Calculated properties

Task: estimate the r²SCANh result for In2GaAsSb2 (Pmn21, No. 31) (uniaxially strained by +2.4% along [100]).
Answer: calculated band gap Eg 0.5 eV

Task: estimate the PBE result for PtGe3S2Se2 (Imm2).
Answer: calculated band gap Eg 0.0 eV

Task: estimate the HSE06@PBE result for B3As2Sb (P3m1, No. 156).
Answer: calculated band gap Eg 1.3 eV

Q: What does HSE06@PBE give for Mg3CdZn2O6 (P3m1, No. 156) (external pressure of 7.5 GPa)?
A: The calculated band gap Eg is 3.5 eV.

Q: What does optB88-vdW give for Nb4SeTe7 (Pm)?
A: The calculated band gap Eg is 0.0 eV.

Q: What does PBE give for a two-dimensional (2D) nanosheet of ZrSnS4 (in the ZrSnSe4 lattice)?
A: The calculated band gap Eg is 0.5 eV.

Q: What does HSE06@PBE give for a sheet of GeBi2Te4 (-0.5% uniaxial strain in its plane, at right angles to a shortest lattice vector)?
A: The calculated band gap Eg is 0.7 eV.

Task: estimate the revPBE+D3(BJ) result for rutile GeO2 (P42/mnm) (-1% biaxial strain in the (100) plane).
Answer: calculated band gap Eg 1.7 eV
Measurements on unstrained GeO2 (rutile, P42/mnm) find a band gap of 4.68 eV.

Q: What does TPSS give for MoP (molybdenum monophosphide) (Fm-3m, No. 225)?
A: The calculated band gap Eg is 0.0 eV.
When MoP (P-6m2) is measured, the band gap is 0 eV (a metal, no gap).

Q: What does r2SCAN give for HfZrSi2O8 (P2, No. 3)?
A: The calculated band gap Eg is 4.2 eV.

Task: estimate the r2SCAN result for C (Fd-3m).
Answer: calculated band gap Eg 4.3 eV
Measurements on it find a band gap of 5.48 eV (diamond, CVD).

Q: What does PBE give for a sheet of BiSbGa2Te6 (+1.5% biaxial strain in its plane)?
A: The calculated band gap Eg is 0.4 eV.

Q: What does PBE give for Na2YAuCl6 (Fm-3m, No. 225) (external pressure of 4 GPa)?
A: The calculated band gap Eg is 1.8 eV.

Q: What does r2SCAN give for SnC8Si (P1)?
A: The calculated band gap Eg is 0.0 eV.

Q: What does PBE0 give for YScO3 (yttrium orthoscandate) (P63/mmc, No. 194)?
A: The calculated band gap Eg is 5.7 eV.
In experiments on YScO3 (amorphous), the band gap is 6.0 eV (film).

Q: What does r2SCAN give for ErVO4 (I-4m2) (on the lattice of ErTaO4)?
A: The calculated band gap Eg is 0.0 eV.

Q: What does GW (G0W0 from LDA) give for GeS2 (germanium disulphide) (P42/nmc, No. 137)?
A: The calculated band gap Eg is 2.1 eV.
As measured, GeS2 (amorphous) has an optical gap of 3.2 eV (298 K, approximate).

Q: What does HSE06@PBE give for ordered Cd0.5Zn0.5Se (R3m, No. 160) (+3% biaxial (0001) strain at constant perpendicular cell length)?
A: The calculated band gap Eg is 1.5 eV.
In the lab, unstrained Cd0.5Zn0.5Se (alloy, F-43m) shows a band gap of 2.1 eV (experimental value quoted from Adachi's 2009 compilation).

Task: estimate the PBE+D3(BJ) result for Mg4SnSiO8 (F-43m) (-1.5% biaxial strain in the (001) plane).
Answer: calculated band gap Eg 3.2 eV

Q: What does PBE give for ordered WGe0.5Si1.5 (Cmmm, No. 65) (uniaxially strained by -3% along [100])?
A: The calculated band gap Eg is 0.0 eV.

Task: estimate the AM05 result for a two-dimensional (2D) nanosheet of MoSe2 (molybdenum(IV) selenide).
Answer: calculated band gap Eg 1.6 eV

Q: What does PBEsol+U give for CaSb2TiS6 (R3, No. 146)?
A: The calculated band gap Eg is 0.7 eV.

Task: estimate the rSCAN result for Nb4Cr4CN3 (Amm2, No. 38).
Answer: calculated band gap Eg 0.0 eV

Q: What does HSE06@PBE give for GeSi15 (P3m1) (+1.2% shear strain between [0001] and [11-20])?
A: The calculated band gap Eg is 0.9 eV.